Calculated properties

DD-PBE0 run on C4Cl3CoO4Si (R3, no. 146), uniaxial strain ∥ [11-20]: +1.5% finished: calculated smallest direct gap = 7.464 eV
PBEsol run on yttrium monoselenide (YSe) (F-43m, no. 216) finished: formation energy = -1.37 eV per atom
MACE-MPA-0 (machine-learned potential) run on In3Ga2Sb2As3 (Cm, no. 8) finished: formation energy = -0.20 eV per atom
PBEsol+DMFT run on AlB2-type manganese diboride (P6/mmm, no. 191), applied [1-100]–[0001] shear of +1.12% finished: largest lasting moment of a d shell in the paramagnet = 1.802 μB, largest instantaneous moment of a d shell = 2.493 μB
PBEsol run on PdPtSi2 (P4mm, no. 99), uniaxial strain ∥ [100]: -0.5% finished: density of states within about 0.2 eV of the Fermi level = 0.188 states/eV per atom, mean Fermi velocity = 7.376 10⁵ m/s, energy relative to the unstrained cell = 0.119 meV/atom, uniaxial stress, positive in tension = -0.518 GPa
r2SCAN run on Sr4N2FBr (R-3m, no. 166) finished: electron effective mass = 0.37 electron masses
r2SCAN run on BaAg2Ge2 (I4/mmm, no. 139) finished: volume = 23.0 Å³ per atom; vs experiment: volume = 22.42 Å³/atom (diffraction)
HSE06 run on ZnGeS3 (R-3, no. 148) finished: density = 3.757 g/cm³, mean distance to the nearest neighbour = 2.294 Å, lattice constant a = 6.104 Å, lattice constant c = 19.25 Å, mean distance from the S site to its 3 nearest neighbours = 2.355 Å
r2SCAN run on manganese monogermanide (MnGe) (P213, no. 198), +3% [001] uniaxial strain, lateral dimensions fixed finished: density of states within about 0.2 eV of the Fermi level = 0.453 states/eV per atom, spin polarisation near the Fermi level = -11.40 %, largest spin moment on one atom = 2.641 μB; vs experiment: unstrained MnGe (B20 cubic, P213): ordered moment = 1.83 μB (for Mn, 10 K, neutron powder diffraction)
PBEsol run on W3Ti2Si2C7 (R3m, no. 160), uniaxial strain ∥ [0001]: -1% finished: volume = 12.0 Å³ per atom
HSE06 run on Al3B2Sb5 (I-4m2, no. 119) finished: calculated band gap = 0.78 eV
HSE06 run on PbCrF6 (I4/m, no. 87) finished: largest spin moment on one atom = 1.753 μB
PBEsol run on SmSb2O4Cl (P4/mmm, no. 123) finished: formation energy = -1.95 eV per atom
r2SCAN run on ZrPdSn (Pnma, no. 62) (remark: doubtful: it relaxed to a cell whose proportions differ from the given one's by over 8%) finished: volume = 19.8 Å³ per atom; vs experiment: ZrPdSn (F-43m): volume = 21.05 Å³/atom (diffraction)
r2SCAN run on Sc4SbTe4 (C2/m, no. 12), uniaxial strain ∥ [001]: +1% finished: longest distance from Te to its first shell of neighbours = 2.977 Å, mean transverse strain = -0.246 %
r2SCAN+SOC run on L12 FePd3 (Pm-3m, no. 221), FM spin arrangement finished: density of states within about 0.4 eV of the Fermi level = 0.743 states/eV per atom, largest spin moment on one atom = 3.506 μB, largest orbital moment on one atom, in size = 0.061 μB; vs experiment: FePd3 (Cu3Au type, Pm-3m): ordered moment = 2.72 μB (for Fe, ordered state)